Computed values

formula, symmetry, functional, remark, magnetic moment [μB/atom], experiment
Li3Rh2Zn4, P-3m1, r²SCAN, -, 0.00, -
TmAl2, Fd-3m, r²SCAN, 4f moments left out, 0.00, "saturation moment per atom 2.137 μB (2 K, SQUID magnetometry)"